Computed values

| compound | symmetry | case | observed | method | remark | result |
|---|---|---|---|---|---|---|
| orthorhombic FeCoNi$_2$B$_4$ | Pmm2 | - | - | PBE | - | E$_f$ -0.31 eV atom⁻¹ |
| hexagonal TiGeC$_2$ | P6$_3$mc | - | - | PET-OMat-S (machine-learned potential) | - | isotropic shear modulus μ (Hill approximation) 68.97 GPa; Hill-averaged Young's modulus 180.4 GPa; elastic stiffness c11 283.8 GPa; elastic stiffness c12 104.4 GPa; elastic stiffness c13 86.19 GPa; elastic stiffness c33 289.3 GPa |
| CaIrO3 | I4/mcm | - | - | PBE | - | E$_f$ -1.58 eV atom⁻¹ |
| double perovskite strontium copper tellurate | - | (001) biaxial strain, ε = +1.6% | unstrained Sr2CuTeO6 (I4/m): volume 12.49 Å³/atom (diffraction) | r²SCAN | - | volume per atom 12.7 A^3/atom |
| InAlO3 | P63/mmc | - | - | PBE | - | electron band mass 0.27 m_0 |
| L10 NiPd | - | - | - | LAK | - | net magnetic moment μ 0.64 μB/atom |
| tetragonal RuIrGeSi | P4mm | +0.5% biaxial strain in the (001) plane | - | r²SCAN | - | density of electronic states g(E) within roughly 0.2 eV on either side of the Fermi level 0.445 states/eV per atom; Fermi-surface average of v$_F$ 5.206 10⁵ m/s; strain energy per atom 0.976 meV per atom; average in-plane stress (σ$_{xx}$ + σ$_{yy}$)/2 (tensile > 0) 1.882 GPa |
| Au2Ge | P63/mmc | on the lattice of Au2In | - | LDA | - | density of electronic states g(E) within roughly 0.2 eV on either side of the Fermi level 0.302 states/eV per atom |
| W3ReSe8 | P-6m2 | -0.8% uniaxial strain along [11-20] | - | PBE+D3(BJ) | - | density of electronic states g(E) within roughly 0.4 eV on either side of the Fermi level 0.247 states/eV per atom; spin polarisation near the Fermi level 7.34 %; largest local spin magnetic moment μ$_{spin}$ 0.148 μ_B; strain energy per atom 0.574 meV per atom; σ (uniaxial, tension positive) -1.167 GPa |
| ReTe2 | Pa-3 | - | - | PBE | doubtful: it includes the strain energy of another functional's geometry | ΔE relative to R3m 62.67 meV per atom |
| trigonal InScN$_2$ | P3m1 | - | - | PBE | - | electron band mass 0.21 m_0 |
| rhombohedral InAlSb$_2$ | R3m | - | - | PBE+D3 | - | elastic stiffness c33 89.05 GPa; elastic stiffness c44 21.59 GPa; Poisson's ratio from the Hill-averaged bulk and shear moduli 0.272; empirically predicted hardness H$_V$ 3.705 GPa; v$_L$ (polycrystal) 4.003 km/s; transverse sound velocity v$_t$ of the polycrystalline aggregate 2.241 km/s |
| trigonal Ti$_2$AgCu$_3$ | P3m1 | - | - | PBEsol | - | E$_f$ 0.10 eV atom⁻¹ |
| In$_2$BiSbSe$_3$Te$_3$ | - | free-standing 2D crystal | - | PBEsol | doubtful | EA 5.10 eV |
| rhombohedral HgSnS$_3$ | R$\bar{3}$ | - | - | PBE+D3(BJ) | - | electron band mass 0.09 m_0 |
| orthorhombic LiTaO$_3$ | Cmcm | - | LiTaO3 (R3c): band gap 4.7 eV | HSE06@PBE | - | computed band-gap energy 5.57 eV |
| orthorhombic Sr$_2$ZrTiO$_6$ | Amm2 | - | - | PBEsol | - | volume per atom 13.1 A^3/atom |
| TaWNi6 | P-6m2 | -1.6% biaxial strain in the (0001) plane | - | LAK | - | density of electronic states g(E) within roughly 0.2 eV on either side of the Fermi level 0.449 states/eV per atom |
| zinc-blende CdS | F-43m | -0.5% biaxial strain in the (001) plane | unstrained CdS (wurtzite, P63mc): static permittivity 8.7 (298 K, clamped) | PBE | doubtful | ε$_s$ 10.2 |
| Li3Au | Fm-3m | - | - | PET-OMat-S (machine-learned potential) | - | isotropic shear modulus μ (Hill approximation) 9.56 GPa; Hill-averaged Young's modulus 26.25 GPa; elastic stiffness c11 36.34 GPa; elastic stiffness c12 33.74 GPa; elastic stiffness c44 25.94 GPa; Poisson's ratio from the Hill-averaged bulk and shear moduli 0.374 |
| orthorhombic Ta$_2$O$_5$ | Pmm2 | -0.5% uniaxial strain along [001] | - | vdW-DF-C09 | - | electron band mass 0.54 m_0 |
| Fe2Co3Ag3 | P4mm | - | - | PBE | - | volume per atom 13.9 A^3/atom |
| tetragonal Cs$_2$AuBiBr$_6$ | P4/mmm | - | - | WC | - | elastic stiffness c44 4.69 GPa |
| tetragonal Pd$_2$NiSn$_2$ | I4$_1$/amd | - | - | PBE | - | largest local spin magnetic moment μ$_{spin}$ 0.000 μ_B |
| rhombohedral Li$_2$Fe$_3$NbO$_8$ | R$\bar{3}$m | - | - | PBE | not the ground state | spin polarisation near the Fermi level -1.11 %; largest local spin magnetic moment μ$_{spin}$ 3.845 μ_B |
| cubic LaScAl$_2$O$_6$ | Fm$\bar{3}$m | - | - | PBE | - | electron band mass 0.75 m_0 |
| monoclinic ZrV$_3$Si$_4$ | Pm | - | - | PBE | - | density of electronic states g(E) within roughly 0.2 eV on either side of the Fermi level 0.789 states/eV per atom |
| monoclinic Cu$_2$PbO$_2$ | C2/c | - | - | PW91 | - | electron band mass 0.40 m_0 |
| WC-type MoN | - | - | - | WC | - | density of electronic states g(E) within roughly 0.2 eV on either side of the Fermi level 0.529 states/eV per atom; Fermi-surface average of v$_F$ 6.441 10⁵ m/s |
| orthorhombic Pb$_2$ZrTiO$_6$ | Pmm2 | - | - | PBE | - | E$_f$ -2.38 eV atom⁻¹ |
| TiHfSe4 | P-3m1 | - | - | vdW-DF-C09 | - | density of electronic states g(E) within roughly 0.2 eV on either side of the Fermi level 0.159 states/eV per atom |
| rhombohedral Al$_4$HfTiC$_5$ | R3m | - | - | revTPSS | - | computed band-gap energy 0.00 eV |